DFT results

corundum-type Ti2O3, +1% uniaxial strain along [0001] by PBE → mean atomic volume 10.6 Å^3/atom; vs measured: unstrained Ti2O3 (R-3c): volume = 10.44 Å³/atom (diffraction)
TaMoN (P3m1, No. 156) by SevenNet-l3i5 (machine-learned potential) → mean atomic volume 12.8 Å^3/atom; vs measured: TaMoN (P4/nmm): volume = 12.34 Å³/atom (diffraction)
ordered Sn0.25Si0.75O2 (C2/m, No. 12) by PET-MAD-S 1.6 (machine-learned potential) → mean atomic volume 8.8 Å^3/atom
ordered Sn0.3Si0.2Ge0.5 (R3m, No. 160) by GFN1-xTB (tight binding) → mean atomic volume 26.0 Å^3/atom
SrNb2C2 (P2/m, No. 10), -1% biaxial strain in the (001) plane by PBEsol → mean atomic volume 16.8 Å^3/atom
LaNiHgSi (Cmmm, No. 65) by PET-OMat-S (machine-learned potential) → mean atomic volume 20.8 Å^3/atom
GdAgGe (P-62m, No. 189), -0.8% biaxial strain in the (0001) plane by PBEsol → mean atomic volume 20.1 Å^3/atom; vs measured: unstrained GdAgGe (P-62m): volume = 20.92 Å³/atom (diffraction)
LiMgO2 (P4/mmm, No. 123), at 10 GPa by PBEsol → mean atomic volume 9.3 Å^3/atom